Simulation summary

Zr₅Y₂O₁₃ (P1); PBE0; average volume per atom: 11.9 Å^3/atom
cesium tetrahydridoborate (CsBH₄) (F4̄3m); r²SCAN+rVV10; modulus of rigidity: 7 GPa; Young's modulus (Y): 18 GPa
PdNi₂Ge₂ (Cmcm); DFT-r2SCAN; enthalpy of formation: -0.23 eV per atom
YLa₂Sr₂BaTe₆ (R3̄m); r²SCAN+rVV10; average volume per atom: 35.6 Å^3/atom
Mo₅N₈ (P2/m); DFT-r2SCAN; highest magnetic moment on any atom: 0.57 μ_B; net magnetization: 0.00 T; magnitude of the spin polarization at the Fermi level: 0.00 %; ferromagnetic stabilization energy relative to the lowest competing magnetic order: -124 meV per magnetic atom
Nb₄Ta₂Ba₄O₁₃ (I4/mmm); a learned potential, on a structure that the potential relaxed and DFT didn't; volume after relaxation with a machine-learning interatomic potential instead of DFT: 14.03 Å^3/atom; formation energy from a machine-learning potential on its own relaxed structure without DFT relaxation: -2.956 eV per atom; MLIP energy above competing phases (MLIP-relaxed structure, no DFT relaxation): 37 meV atom⁻¹
Pb₂Ca₅O₈(013) slab (Immm); DFT-r2SCAN; E_surf: 0.99 J/m2
Pt₂Hf₃C₂ (R3̄m); DFT-r2SCAN; compression modulus: 194 GPa
Sn₂Ca₂Li₂Te₅ (P3̄m1); DFT-r2SCAN; modulus of rigidity: 24 GPa; Young's modulus (Y): 60 GPa
MgBaTe₂ (Pnma); DFT-HSE06; computed bandgap energy: 2.40 eV
ScRbO₂ (P6₃/mmc); r²SCAN+rVV10; enthalpy of formation: -3.01 eV per atom
ZnHgMg₃₀Se₃₁ (Cm); the study of doping limits (r²SCAN+rVV10, against HSE06's band edges); n-type doping limit below the conduction band minimum: 0.96 eV; Fermi-level limit for hole doping, measured upward from the top of the valence band: 0.99 eV; lesser of the p-type doping limit above E_V and the n-type doping limit below E_C: 0.96 eV
spinel lithium orthomolybdate; DFT-r2SCAN; net magnetization: 0.00 μ_B/atom
Ba2Ir5Ga2 (R-3m), (10-17) surface; DFT-r2SCAN; electron work function: 3.21 eV
Li2MgCdTe2Br2 (Pmc21); DFT-r2SCAN; net magnetization: 0.00 μ_B/atom
TiGe2Si9N16 (Pm), (10-1) surface; DFT-r2SCAN (remark: may be polar); E_surf: 2.53 J/m2
VTeO₄F (P2₁), scheme: MBD-FI, parts: layers; HSE06 without dispersion (on r²SCAN+rVV10's structures); HSE06 exfoliation energy without dispersion correction: 3.9 meV/Å²
MoW₂Se₃S₃ (Cmc2₁); r²SCAN+rVV10; average volume per atom: 19.3 Å^3/atom
Zn10Sn3O13 (P-3m1); DFT-r2SCAN; average surface energy γ_avg of the Wulff particle: 0.48 J/m2; particle flatness (Wulff model): 1; elongation of the crystal's equilibrium form: 1.53; equilibrium crystal shape (ECS) sphericity Ψ: 0.84; nanoparticle formation energy (size 5 nm): -1.475 eV per atom
Mg₃Si₂Te₆(101̄2) slab (P3̄1c); DFT-r2SCAN; E_surf: 0.34 J/m2
InBeSiN₃ (Cc); DFT-r2SCAN; computed bandgap energy: 2.99 eV
orthorhombic calcium titanium trioxide (Pnma); r²SCAN+U; computed bandgap energy: 3.00 eV; vs experimental value: band gap = 3.5 eV (orthorhombic perovskite)
GaSr₄NaAs₂Te₃ (Cccm); DFT-HSE06; computed minimum vertical gap between the valence and conduction bands: 1.76 eV; computed SOC-corrected band gap: 1.67 eV
Sr₄Sb₂Te (I4̄2d); DFT-HSE06; computed bandgap energy: 1.98 eV
SnZrO₃ (R3̄), V_Zr[0], Zr-rich; DFT-r2SCAN; energy of formation: 11.71 eV
Pt₈Ta₃Ti(100) slab (Amm2); DFT-r2SCAN; E_surf: 1.88 J/m2
Mo₃TiC₃ (Pm3̄m); DFT-r2SCAN; theoretical density: 7.88 g/cm^3; cohesive energy (E_coh): 6.66 eV per atom; DOS at the Fermi level: 0.454 per eV per atom
ZnAg₂Ba₂O₂Se₂ (Cmce); DFT-HSE06; computed minimum vertical gap between the valence and conduction bands: 2.02 eV; computed SOC-corrected band gap: 1.90 eV
PaCs₂O₃ (Cmcm); r²SCAN+rVV10; compression modulus: 39 GPa
Ti₃Mg₅O₈ (P6̄m2); DFT-r2SCAN; net magnetization: 0.00 μ_B/atom
Zn₅S₃F₄ (P2₁2₁2); DFT-HSE06; computed bandgap energy: 2.85 eV
VHfO₃ (R3̄); r²SCAN+U; ferromagnetic stabilization energy relative to the lowest competing magnetic order: -113 meV per magnetic atom